Computed values

- aluminium, (110) facet, 5.6 Å thin film: r²SCAN workfunction 4.15 eV [measured: work function = 4.3 eV (fcc, (110) face, ultraviolet photoemission)]
- trigonal ordered Si0.75Ge0.25O2 in P3, #143: r2SCANh calculated E_gap 6.00 eV
- tetragonal ordered Hf0.5Zr0.5O2 in I4_1/a, #88, Ta dopant on a Hf site, 1-in-4 replacement: GGA-PBEsol unit cell dimension a 5.051 Å, c lattice constant 10.28 Å, ⟨dNN⟩ (dopant site, 4-fold coordination) 1.998 Å, per-atom volume change ΔV/V0 -0.168 %
- trigonal BaAlSiH in P3m1, #156: HSE03 calculated smallest valence-to-conduction band gap at the same k-point 1.584 eV
- orthorhombic RbAuO2 in Cmcm, #63: GGA-PBEsol heat of formation -0.84 eV atom⁻¹
- titania(B), (100) facet, 5.9 Å thin film: GGA-PBE E_surf 0.38 J m-2 [measured: TiO2 (rutile, P42/mnm): mean surface energy = 2.2 J/m² (anhydrous surface)]
- ZrMoS4 in P-6m2: PBE+D3(BJ) c33 57.36 GPa, c44 8.39 GPa, νH 0.302
- HfO2, (101) film, about 9 Å thick, with Se for the outermost O: GGA-PBE E_vac − E_CBM 4.43 eV
- rhombohedral Cd5SSe2Te2 in R3m, #160, (11-20) facet, 4.5 Å thin film: GGA-PBE ⟨dNN⟩ 2.626 Å, film thickness (nucleus to nucleus) 3.115 Å, shortest interatomic contact 2.483 Å
- TiNbN2 in I41/amd, (001) surface, 4.3 Å film: GGA-PBEsol workfunction 2.99 eV
- hexagonal Y4P2S3 in P-6m2, #187: r²SCAN volume 24.9 A^3/atom
- rhombohedral InAlPAs in R3m, #160: DFT-LDA volume 23.6 A^3/atom
- orthorhombic titanium(III) oxide chloride in Pmmn, #59, 2D sheet, 2L: PBE+D3(BJ) density of electronic states g(E) within roughly 0.2 eV on either side of the Fermi level 0.528 states/eV per atom
- rhombohedral ordered Ge0.1Si0.9 in R3m, #160, neutral Si monovacancy (site 6 of 9), 40-atom cell, Ge-rich growth conditions: PET-OMAD-S (machine-learned potential) defect formation enthalpy ΔHf 3.02 eV
- FeCoNi2 in Pmm2: GGA-PBE unit cell dimension a 2.494 Å, unit cell dimension b 3.518 Å, c lattice constant 5.062 Å, density ρ 8.679 g/cm3, ⟨dNN⟩ 2.480 Å, shortest interatomic contact 2.472 Å
- In3GaO6 in R3, neutral In vacancy (site 1 of 3), 40-atom cell: PBE+D3 net μ_spin per cell 3 μ_B, maximum local spin moment 0.470 μ_B
- orthorhombic ordered Hf0.5Ti0.5Si2 in Amm2, #38, Ga dopant on a Si site (site 3 of 4), 25% Ga substitution: vdW-DF density of electronic states g(E) within roughly 0.4 eV on either side of the Fermi level 0.308 states/eV per atom
- monoclinic MgCdZn2O4 in Pm, #6, N dopant on an O site (next to 1 Cd, 2 Mg and 1 Zn), 1-in-16 replacement: HSE06@PBE (remark: doubtful) calculated largest spacing between adjacent energy levels near the Fermi level 1.574 eV
- cubic strontium difluoride, (111) facet, 13.3 Å thin film: HSEsol calculated smallest valence-to-conduction band gap at the same k-point 8.384 eV
- ZnCd3As8 in C222: GGA-PBEsol calculated E_gap 0.27 eV
- GaAlTe2 in P3m1, sheet, 2 layers: r2SCAN+D3(BJ) ⟨dNN⟩ 2.571 Å, out-of-plane distance between the outermost atoms 13.61 Å, average interlayer spacing 8.609 Å
- rhombohedral PbSnSeTe in R3m, #160, (11-20) facet, 4.4 Å thin film: GGA-PBEsol ⟨dNN⟩ 2.809 Å, film thickness (nucleus to nucleus) 2.209 Å, shortest interatomic contact 2.728 Å
- rhombohedral potassium lutetium sulfide in R-3m, #166, (11-20) facet, 4.0 Å thin film: HSE06@PBE ionization potential 6.07 eV
- orthorhombic Ta2NbRu9 in Cmmm, #65, Pt dopant on a Ru site (site 2 of 4), 5.56% Pt substitution: r²SCAN unit cell dimension a 5.487 Å, unit cell dimension b 16.46 Å, c lattice constant 3.881 Å, ⟨dNN⟩ (dopant site, 12-fold coordination) 2.764 Å, per-atom volume change ΔV/V0 0.327 %